| formula | symmetry | case | method | remark | result | observed |
|---|---|---|---|---|---|---|
| antimony arsenide | P213 | - | r2SCAN meta-GGA | - | calculated band gap 0.90 eV | SbAs (R3m): band gap 0 eV (metallic, no gap) |
| cadmium cyanamide | R-3m | - | rev-vdW-DF2 | - | magnetic moment 0.00 μB/atom | - |
| copper(I) azide | Cmcm | - | HSE06 hybrid DFT | - | calculated band gap 2.12 eV | CuN3 (I41/a): band gap 4.17 eV |
| ordered Zr0.5Ti0.5Te2 | P2/m | - | r2SCAN+rVV10 | - | density 6.18 g/cm³; energy above competing phases 15 meV/atom; cohesive energy 4.41 eV/atom; states at Fermi level 0.33 per eV per atom | - |
| SnO | P213 | - | r2SCAN with independent particles and optB86b-vdW's gap, where absorption reaches 1 per μm | by direct transitions alone, 0.03 eV above the indirect gap | photon energy at which absorption reaches 1 per μm 2.12 eV | - |
| Pd2AlGe | Fm-3m | - | r2SCAN meta-GGA | - | mean ε2 of the transitions between bands from 800 to 2500 nm 27.8; mean absorption of a small sphere in water from 700 to 1350 nm 4.8 μm² per μm³; mean absorption of a small sphere in water from 400 to 700 nm 20.5 μm² per μm³ | - |
| CaSc2S4 | C2/m | temperature: 300 | Boltzmann equation in PET-MAD, on a structure that the potential relaxed and DFT didn't | - | mean lattice thermal conductivity at 300 K by the Boltzmann equation in a learned potential 4.15 W/(m K); lattice thermal conductivity in its best direction at 300 K by the Boltzmann equation in a learned potential 6.93 W/(m K); lattice thermal conductivity in its worst direction at 300 K by the Boltzmann equation in a learned potential 1.54 W/(m K); ratio of the best direction's lattice thermal conductivity to the worst's at 300 K by the Boltzmann equation in a learned potential 4.50; mean lattice thermal conductivity with one isotope of each element at 300 K by the Boltzmann equation in a learned potential 4.18 W/(m K); mean width of the phonons, as a share of their frequency, at 300 K by the Boltzmann equation in a learned potential 1.4 % | - |
| ICl | Pnma | - | r2SCAN+D4 | - | field gradient Vzz at Cl 33.03 10²¹ V/m²; asymmetry η of the gradient at Cl 0.11; quadrupole resonance frequency of ³⁵Cl 32.68 MHz; quadrupole coupling of ³⁵Cl 65.24 MHz | - |
| HgGa3 | R-3m | - | DFT (PBEsol) | - | volume 19.2 Å³/atom | - |
| Nd3NbO7 | Cmc21 | - | r2SCAN meta-GGA | - | shear modulus 70 GPa; Young's modulus 178 GPa | - |
| NaMg4AlP4 | C2/m | no spin | r2SCAN meta-GGA | - | density 2.23 g/cm³; cohesive energy 3.27 eV/atom | - |
| Rb2SnO3 | Cmcm | - | r2SCAN meta-GGA | - | volume 19.1 Å³/atom | - |